First-principles data

When unstrained InP (cubic (-43m), F-43m) is measured, the band gap is 1.35 eV. When zinc-blende InP (space group F-43m) (-1.5% biaxial strain in the (001) plane, other dimensions held) is calculated with GW (G0W0 from PBE), the calculated bandgap is 1.3 eV.

As measured, CuScS2 (P3m1) has a band gap of 2.05 eV (powder, diffuse reflection spectroscopy). We ran PBE0 on CuScS$_{2}$ (space group P3m1) and found that its calculated bandgap is 2.5 eV.

When TaW$_{7}$ (space group P$\bar{4}$m2) is calculated with DFT-PBEsol, the calculated bandgap is 0.0 eV.

Measurements on Zn2MgO3 (alloy, P63mc) find a band gap of 3.99 eV (film, optical transmission). When Zn$_{2}$MgO$_{3}$ (space group I$\bar{4}$m2) (+2% (100) biaxial strain) is calculated with GW (G0W0 from PBE), the calculated bandgap is 2.8 eV.

When otavite (cadmium carbonate) (space group R$\bar{3}$c) is calculated with DFT-r2SCAN, the calculated bandgap is 3.5 eV.

Experimentally, unstrained BAs (cubic (zinc blende), F-43m) has a band gap of 1.82 eV (single crystal, 300 K, UV-visible absorption). When cubic boron arsenide (+1.5% (001) biaxial strain) is calculated with GW (G0W0 from PBEsol), the calculated bandgap is 1.4 eV.

Experimentally, unstrained AgInO2 (3-layer polytype, R-3m) has a band gap of 2.05 eV (powder, diffuse reflectance). We ran DFT-PBEsol on 3R-silver indium oxide (+4.5% biaxial strain parallel to (0001), zero out-of-plane strain) (remark: doubtful: the gap is so narrow that the bands may be crossed or inverted) and found that its calculated bandgap is 0.1 eV.

When GeSiC$_{2}$ (space group R3m) (+2.4% biaxial strain parallel to (0001), zero out-of-plane strain) is calculated with DFT-PBE, the calculated bandgap is 0.6 eV.

As measured, AgAlO2 (Pna21) has a band gap of 2.95 eV (powder). When 2H delafossite silver aluminate is calculated with r2SCAN0, the calculated bandgap is 4.0 eV.

As measured, KF (Fm-3m) has a band gap of 10.7 eV (rocksalt). We ran HSE06@PBE on KF (space group Fm-3m) and found that its calculated bandgap is 8.4 eV.

Experiment gives Mg3Sb2 (α, P-3m1) at ambient pressure a band gap of 0.82 eV (298 K). We ran DFT-PBE on magnesium antimonide (space group P$\bar{3}$m1) (at 2 GPa) and found that its calculated bandgap is 0.2 eV.

As measured, RbI (Fm-3m) has a band gap of 6.2 eV (at an uncertain temperature). When CsCl-type rubidium iodide (space group Pm$\bar{3}$m) is calculated with GW (G0W0 from PBE), the calculated bandgap is 5.3 eV.